* hexagonal CsEuS2 in P63/mmc, no. 194: rMS-RPBEl magnetic moment per atom 1.5 μ_B/atom
* orthorhombic MnPbSeTe in Pmn21, no. 31: DFT (LDA) (remark: not the ground state) magnetic moment per atom 1.2 μ_B/atom
* cubic BaFeO3 in Pm-3m, no. 221, biaxially strained by -0.75% in the (001) plane: PBEsol+SOC magnetic moment per atom 0.7 μ_B/atom; vs observed: unstrained BaFeO3 (cubic perovskite, Pm-3m): saturation moment per atom = 0.7 μB (powder, in a saturating field, magnetisation)
* HgMn4S2Te3 in R3m, on the lattice of HgZn4S2Te3: r²SCAN+rVV10 magnetic moment per atom 2.0 μ_B/atom